Calculated properties

rev-vdW-DF2 predicts that Hg2ClI (space group I4mm) (remark: without LO-TO splitting) has a highest-frequency Γ mode without LO–TO splitting of 229 1/cm.
SevenNet-0 (machine-learned potential) gives CNTi2 (space group P4/mmm, No. 123) (6 GPa) (remark: without LO-TO splitting) a highest-frequency Γ mode without LO–TO splitting of 554 1/cm.
PET-OMat-S (machine-learned potential) predicts that GeN8Si4Zr (space group Pm, No. 6) (remark: without LO-TO splitting) has a highest-frequency Γ mode without LO–TO splitting of 1037 1/cm.
PW91 predicts that ordered In0.5Ga0.5P0.5As0.5 (space group Pmm2, No. 25) ((100) in-plane biaxial strain of +1%) (remark: without LO-TO splitting) has a highest-frequency Γ mode without LO–TO splitting of 308 1/cm.
SevenNet-0 (machine-learned potential) gives In3Na5O4 (space group I4/mmm, No. 139) (remark: without LO-TO splitting) a highest-frequency Γ mode without LO–TO splitting of 379 1/cm.
DFT (PBEsol) gives ordered Hf0.5Zr0.5C (space group P4/mmm, No. 123) (-1.2% [001] uniaxial strain) (remark: without LO-TO splitting) a highest-frequency Γ mode without LO–TO splitting of 585 1/cm.
DFT (PBE) gives ordered W0.5Mo0.5 (space group Cmmm, No. 65) ((010) in-plane biaxial strain of +1.5%) (remark: without LO-TO splitting) a highest-frequency Γ mode without LO–TO splitting of 234 1/cm.
WC predicts that a free-standing 2D crystal of ordered GeS0.5Se0.5 (remark: without LO-TO splitting) has a highest-frequency Γ mode without LO–TO splitting of 307 1/cm.
PET-MAD-S 1.6 (machine-learned potential) predicts that AgBr (space group Fm-3m, No. 225) (fixed AgCl cell) (remark: without LO-TO splitting) has a highest-frequency Γ mode without LO–TO splitting of 121 1/cm. In the lab, unstrained AgBr (Fm-3m) shows a highest zone-centre phonon of 85 cm⁻¹ (25 K, far-infrared reflection).
PET-OMAD-S (machine-learned potential) gives N2TaV (space group Pmm2, No. 25) (-3% [100] uniaxial strain, lateral dimensions fixed) (remark: without LO-TO splitting) a highest-frequency Γ mode without LO–TO splitting of 646 1/cm.
SevenNet-l3i5 (machine-learned potential) gives OP2Si2 (space group Cmc2_1, No. 36) (remark: without LO-TO splitting) a highest-frequency Γ mode without LO–TO splitting of 765 1/cm.
DFT (PBE) predicts that GaIn2PSb2 (space group P3m1, No. 156) (remark: without LO-TO splitting) has a highest-frequency Γ mode without LO–TO splitting of 286 1/cm.
DFT (LDA) gives ordered BaZr0.5Ti0.5O3 (space group Fm-3m, No. 225) (remark: without LO-TO splitting) a highest-frequency Γ mode without LO–TO splitting of 792 1/cm.
DFT (PBEsol) gives ordered CsSn0.5Ge0.5Cl3 (space group P4/mmm, No. 123) (remark: without LO-TO splitting) a highest-frequency Γ mode without LO–TO splitting of 235 1/cm.
DFT (PBE) gives FeSi-type RuSi (space group P2_13, No. 198) (remark: without LO-TO splitting) a highest-frequency Γ mode without LO–TO splitting of 437 1/cm.
DFT (PBEsol) gives RuNi (space group P4/mmm) (remark: without LO-TO splitting) a highest-frequency Γ mode without LO–TO splitting of 242 1/cm.